Calculated properties

compound  space group  case  theory  remark  V/N [Å³/atom]  lab value
ordered Hf2Zr0.5Ti0.5N2O3  Cm, #8  under 6 GPa pressure  GGA-PBEsol  -  13.0  -
Au2Hg2La  I4/mmm, #139  -  r²SCAN  -  23.9  -
AuSn  R-3m, #166  -  r²SCAN  -  22.8  AuSn (P63/mmc): volume 22.35 Å³/atom (diffraction)
GeIn2S4  I-4m2, #119  under 4 GPa pressure  r²SCAN  -  20.4  -
ordered Al0.5Ga0.5N  P3m1, #156  P3m1 chemical order, 25% hetero-pairs  GGA-PBEsol  -  10.9  -
Al2NiTi  P4/mmm, #123  -  PET-OMat-S (machine-learned potential)  -  14.0  -
Sr2HfNiO6  P4/mmm  -  GGA-PBEsol  -  12.4  -
AlTa4W5  P4/mmm, #123  -1.2% equibiaxial strain in (100)  EAM (force field)  -  16.6  -
ordered Ga0.5Al0.5P0.5As0.5  Pmm2, #25  -  GGA-PBEsol  -  21.5  -
F6InPd  P2_1/c, #14  -  GGA-PBEsol  -  14.2  -
CeCuHf2N4  Cmcm, #63  -  PET-OMat-S (machine-learned potential)  -  12.3  -
Cr7Pb  I4/mmm, #139  -  r²SCAN  doubtful: it relaxed to a cell whose proportions differ from the given one's by over 8%  16.0  -
BaCaMg4As4  Cmmm  -  PBEsol+D3  -  23.5  -
CoFeMn  Pnma, #62  -  GGA-PBEsol  -  9.9  -
OZr3  P6_322, #182  under 10 GPa pressure  PET-MAD-S 1.6 (machine-learned potential)  -  16.8  OZr3 (R-3c) at ambient pressure: volume 17.83 Å³/atom (diffraction)
Tl2CdTe2  P21/m  -  GGA-PBEsol  -  34.2  -
SiTaW  P-62m, #189  -  OFR2  -  15.1  -
La4N2O3  C2/m  +1.6% biaxial strain in the (001) plane  HSE06  -  19.5  -
In4GaP3As2  Imm2  -1% biaxial strain in the (001) plane  r²SCAN  -  25.3  -
anti-Ruddlesden–Popper As2Ca4O  I4/mmm, #139  -1.5% equibiaxial strain in (100)  PET-MAD-S 1.6 (machine-learned potential)  -  22.0  -
ZrTiS4  P2/m  -3% biaxial strain in the (100) plane  MACE-MPA-0+D3(BJ) (machine-learned potential)  -  20.0  -
C2H5N7O4  P2_1/c, #14  under 1 GPa pressure  HSE06+D3(BJ)  doubtful: the cell isn't fully relaxed  9.1  C2H5N7O4 (P21/c) at ambient pressure: volume 9.37 Å³/atom (153 K, diffraction)
TaNiAgAl  F-43m  -  SevenNet-0 (machine-learned potential)  -  15.3  -
chalcopyrite zinc silicon phosphide  -  -2.4% equibiaxial strain in (110)  r²SCAN  -  18.3  -